First-principles data

At the DFT-r2SCAN level, CaFeSi2O6 (C2/c, No. 15) (no spin) shows a cell volume per atom of 11 Å³/atom. As measured, CaFeSi2O6 (C2/c) has a volume of 11.35 Å³/atom (diffraction).
According to r2SCAN+D3(BJ), P (Pm-3m) (at 2.5 GPa) has a DOS near EF (about ±0.2 eV) of 0.283 states/eV per atom and a ⟨vF⟩ of 16.72 10⁵ m/s.
At the DFT-PBEsol level, TlHF2 (R-3m) (remark: doubtful) shows a polycrystalline shear wave velocity of 0.788 km s⁻¹ and a Debye temperature (elastic) of 99.78 K.
According to PET-OMat-S (machine-learned potential), Co2Ga2Ge (P-3m1) has a cell volume per atom of 14 Å³/atom.
According to optB88-vdW, C5H5Cl3Ti (P2_1/m, No. 11) (at 0.5 GPa) has a computed energy band gap of 2.5 eV.
At the DFT-PBEsol level, VFeCoGa (F-43m, No. 216) (+1.6% uniaxial strain along [001]) shows a net spin moment of 0.2 μ_B/atom.
According to TPSS, orthorhombic ferrous disulfide has a conduction-band effective mass of 1.59 m₀.
According to GAM, MnIr4CuCd2 (P4/mmm) (remark: doubtful) has an E_form of 0.2 eV/atom.
At the DFT-r2SCAN level, CaCu4SbAs (Cmmm, No. 65) (at 6 GPa) shows a maximum first-shell bond length around copper of 2.816 Å and a volume change of -5.703 %.
At the DFT-PBEsol level, Ba2Au4Zn3Ga (P-4m2, No. 115) (+4.5% biaxial strain in the (001) plane) shows a cell volume per atom of 23 Å³/atom.
According to DFT-HSE06, CuNbO3 (C2/m, No. 12) has a minimum first-shell distance around O of 1.775 Å and a maximum first-shell bond length around oxygen of 2.044 Å.
According to MS0, Nb3CrAl2Ge2 (P3m1, No. 156) (remark: not the ground state) has a computed energy band gap of 0.0 eV.